Calculated properties

| Crystal | Symmetry | Case | Method | Theoretical band gap [eV] | observed |
|---|---|---|---|---|---|
| Ba₂TiMnO₆ | Fm3̄m | on the lattice of Ba2ZrMnO6 | WC | 0.8 | - |
| zircon-type LuVO4 | I41/amd | -1% uniaxial strain along [110] | DFT-PBEsol | 2.9 | unstrained LuVO4 (I41/amd): band gap = 3.76 eV (optical absorption) |
| La₂CuAsS₅ | Ima2 | - | DFT-HSE06 | 2.4 | - |
| LiSeO₃F | C2/m | on the lattice of LiSO3F | PBEsol0 | 6.6 | - |
| CuHg₂AlTeS₃ | P1 | - | HISS+SOC | 1.7 | - |
| Ba₃GeO₅ | P4̄3m | - | DD-RSH-CAM | 5.4 | - |
| ZrTi2Ni3Si3 | P3m1 | -1.5% biaxial strain in the (0001) plane | LC-ωPBE | 4.9 | - |
| ZnIn₂SnO₆ | R3̄ | - | LAK | 2.0 | - |
| HfSe | P63/mmc | - | SCAN | 0.0 | - |
| ordered W₀.₇₅Mo₀.₂₅S₀.₅Se₁.₅ | P3m1 | -0.75% biaxial strain in the (0001) plane | r²SCAN+D3(BJ) | 0.8 | - |
| Zr₂S | P6₃/mmc | -1.5% uniaxial strain along [0001] | DFT-PBEsol | 0.0 | - |
| VWRh₆ | P4/mmm | - | r²SCAN+SOC | 0.0 | - |
| W₂TiSiC₄ | P3m1 | +2% biaxial strain in the (0001) plane | HISS | 0.0 | - |
| ordered CuBS₁.₅Se₀.₅ | C2 | - | PBEsol+D3(BJ) | 1.7 | - |
| AgAlSiS₄ | I4̄ | - | DFT-HSE06 | 3.7 | - |
| MgYAlSi₂ | P3m1 | - | HSE03 | 0.0 | - |